orthorhombic FeCoPd2 (Pmmm, #47), (110)-oriented surface, 8.7 Å slab | PBE | magnetic moment 1.41 μB per atom
NiAs-type CrSb | PBEsol | magnetic moment 1.44 μB per atom
FeCoB2, (010)-cut slab, thickness t ≈ 8 Å (ordered-cell indices), Mn substitution at the outermost Fe sites | RPBE | magnetic moment 0.51 μB per atom
Heusler MnRh2Sn (Fm-3m), (110) surface, 4.4 Å film | r2SCAN | magnetic moment 1.19 μB per atom
rhombohedral PdNi (R-3m, #166), (11-20)-oriented surface, 4.0 Å slab | PBE | magnetic moment 0.59 μB per atom
cubic CoFe (Pm-3m, #221), (110)-oriented surface, 7.8 Å slab | revPBE | magnetic moment 2.20 μB per atom
B2 FeRh, (110)-oriented surface, 4.3 Å slab | optB88-vdW | magnetic moment 2.14 μB per atom
tetragonal BaMn2Sb2 (I4/mmm, #139), (101)-oriented surface, 8.4 Å slab | PBEsol (remark: not the ground state) | magnetic moment 0.83 μB per atom
tetragonal FeO (P42/mmc, #131) | r2SCAN (remark: not the ground state) | magnetic moment 2.00 μB per atom
hexagonal NiFe (P-6m2, #187) | PBE | magnetic moment 1.50 μB per atom; vs expt.: Fe0.5Ni0.5 (alloy, Fm-3m): saturation moment per atom 1.65 μB (magnetisation)
L12 MnNi3 (Pm-3m) | LDA | magnetic moment 1.23 μB per atom; vs expt.: saturation moment per atom 1.1 μB (Cu3Au(L1_2) type, ordered, extrapolated to 0 K, highest reported value)
tetragonal MnCoIn2 (P4/mmm, #123) | PBE | magnetic moment 1.00 μB per atom
rhombohedral MnBi2S4 (R-3m, #166) | WC | magnetic moment 0.71 μB per atom
MnGa, (110)-cut slab, approx. thickness: 9 Å, orientation: {100} (parent cubic basis), substitution: Pt for outermost Ga | WC | magnetic moment 1.48 μB per atom
Fe3Pt, (111) film, about 9 Å thick, with Cu for the outermost Fe | PBE | magnetic moment 1.19 μB per atom
α-MnTe (P63/mmc, #194), (11-20)-oriented surface, 6.3 Å slab | LDA (remark: not the ground state) | magnetic moment 2.02 μB per atom
Co, (0001)-cut slab, thickness ≈ 12 Å | PBEsol | magnetic moment 1.67 μB per atom
monoclinic HfVSe4 (P21/c, #14), (001)-oriented surface, 6.0 Å slab | PBEsol | magnetic moment 0.17 μB per atom
RuFe (Pm-3m) | PBE | magnetic moment 1.50 μB per atom
L12 Ni3Fe, (111)-oriented surface, 6.1 Å slab | BLYP | magnetic moment 1.28 μB per atom
bcc Fe (Im-3m), (001) surface, 14.2 Å film | PBEsol | magnetic moment 2.40 μB per atom
tetragonal CoRu (P4/mmm, #123) | PBE (remark: doubtful) | magnetic moment 0.41 μB per atom
monoclinic Co3NiCu2 (C2/m, #12) | LDA | magnetic moment 0.81 μB per atom
monoclinic NiNbO4 (P2/c, #13), (010)-oriented surface, 10.9 Å slab | r2SCAN+rVV10 | magnetic moment 0.17 μB per atom